Calculated properties

| Formula | Space group | Case | Theory | Remark | Result | experiment |
|---|---|---|---|---|---|---|
| Li$_{2}$SrCaCu$_{2}$Si$_{2}$S$_{8}$ | P1 | - | r²SCAN, of the electrons alone, at long wavelengths | - | birefringence 0.038; n 2.248 | - |
| CdInAsS | R3m | - | r²SCAN+rVV10 | - | phononic thermal conductivity κ$_{ph}$ parallel to the crystallographic a axis at 300 K from the BTE at the r2SCAN level 12.54 W/m-K; b-axis lattice thermal conductivity at 300 K from the Boltzmann transport equation with r2SCAN 12.54 W/m-K; c-axis lattice thermal conductivity at 300 K from the Boltzmann transport equation with r2SCAN 12.20 W/m-K; phonon mean free path at which the normalized cumulative κ$_{L}$ reaches 0.5 (BTE with r2SCAN, T = 300 K) 173.7 nm; isotopically pure average lattice thermal conductivity at 300 K (r2SCAN, BTE) 12.67 W/m-K; fractional four-phonon contribution to the inverse lifetime of heat-carrying phonons at 300 K from Boltzmann transport theory at the r2SCAN level 30.2 % | - |
| CuBe$_{2}$BS$_{4}$ | P$\bar{4}$2m | (101) facet | DFT (r2SCAN) | - | E$_{surf}$ 0.62 J/m² | - |
| CdZnTe$_{2}$ | I$\bar{4}$2d | - | G0W0@r²SCAN, with spin-orbit coupling where it matters, at 300 K | - | G0W0 hole density-of-states effective mass 0.62 m_0 | - |
| TeS2 | R-3m | - | r²SCAN+D4 | - | net magnetic moment μ 0.00 μB per atom | - |
| RhP$_{2}$ (rhodium diphosphide) | Pa$\bar{3}$ | - | optB86b-vdW | - | atomic volume 15.3 Å³ per atom | - |
| SrCaAgInAs$_{2}$H$_{2}$ | Pmna | - | DFT (r2SCAN) | - | B$_{0}$ 46 GPa | - |
| Mg$_{2}$Zn$_{3}$(Br$_{3}$)$_{2}$(OH)$_{8}$ | P$\bar{1}$ | - | r²SCAN+rVV10 | - | mass density 3.65 g/cm^3; formation energy ΔE$_{cp}$ relative to the most competing phases 57 meV per atom; cohesive energy per atom 3.46 eV per atom | - |
| Cu2O | Pn-3m | (111) surface | DFT (r2SCAN) | - | ionization potential 5.01 eV | ionisation energy = 5.62 eV (cuprite, simple cubic, (111) face, 300 K, photoemission with 6 eV laser light) |
| MgAl$_{4}$Te$_{7}$ | P1 | - | HSEsol | - | calculated minimum direct band gap 2.08 eV; calculated E$_{g}$^SOC 1.84 eV; mass density 4.57 g/cm^3; formation energy ΔE$_{cp}$ relative to the most competing phases 33 meV per atom | - |
| Bi$_{8}$SiF$_{6}$ | P422 | (211) facet | DFT (r2SCAN) | perhaps lowered by a distortion | E$_{surf}$ 0.15 J/m² | - |
| YThSbAs | R3m | - | r²SCAN+rVV10 | - | atomic volume 28.1 Å³ per atom | - |